* CoNi2Cu3 in Pmmm: EAM (force field) lowest optical phonon at the zone centre (negative if imaginary) 85.41 cm⁻¹
* (010)-oriented LiTi2O4 surface in Imm2, t_film = 8.0 Å: r2SCAN+D3(BJ) density of states within about 0.2 eV of the Fermi level 0.283 states/eV per atom
* (11-20)-oriented Si3GeSn2 surface in P3m1, H-passivated thin film, t = 8.4 Å: hybrid DFT (HSE06) calculated band gap 1.82 eV
* γ′-AlNi3 in Pm-3m: MACE-MPA-0 (machine-learned potential) shear modulus (Hill average) 75.22 GPa, Young's modulus (Hill average) 195.2 GPa, energy of mixing from Ni and Al in the Fm-3m structure -426.2 meV/atom, Poisson's ratio (Hill average) 0.297, longitudinal speed of sound in a polycrystal 5.910 km/s, transverse speed of sound in a polycrystal 3.174 km/s [measured: shear modulus 77.3 GPa (L1_2), Young's modulus 203.1 GPa (cubic L12, ceramic, 300 K), Poisson's ratio 0.308 (γ', polycrystalline average)]
* (010)-oriented ordered Mg0.25Cd0.5Zn0.25S surface in Cm, t_film = 10.0 Å: DFT (PBEsol) electron affinity 3.97 eV
* (110)-oriented TiRu2Cu surface in P4/mmm, t_film = 6.5 Å: DFT (PBEsol) work function 4.83 eV
* (10-10)-oriented Ta5NbN6 surface in P-62m, t_film = 4.5 Å: DFT (LDA) density of states within about 0.2 eV of the Fermi level 0.930 states/eV per atom
* (11-20)-oriented GaAlNAs surface in P3m1, t_film = 5.3 Å: PBEsol+D3 ionization potential 5.10 eV
* cesium hexafluorobromate(V) in R-3, (11-20) face, t_film = 4.0 Å: DFT (PBEsol) ionization potential 8.14 eV
* In3P2Sb in I-4m2, (100) surface, 4.4 Å film: DFT (PBEsol) ionization potential 4.77 eV
* TiGeO4 in Cmmm, In substitutional on Ge, doped with 25% indium: DFT (PBEsol) lattice constant a 6.512 Å, lattice constant b 6.461 Å, lattice constant c 2.957 Å, mean distance from the doped site to its 6 nearest neighbours 2.113 Å, change in volume per atom 4.459 %
* EuLuHgCd in I-4m2: MACE-MPA-0 (machine-learned potential) volume 27.1 Å³ per atom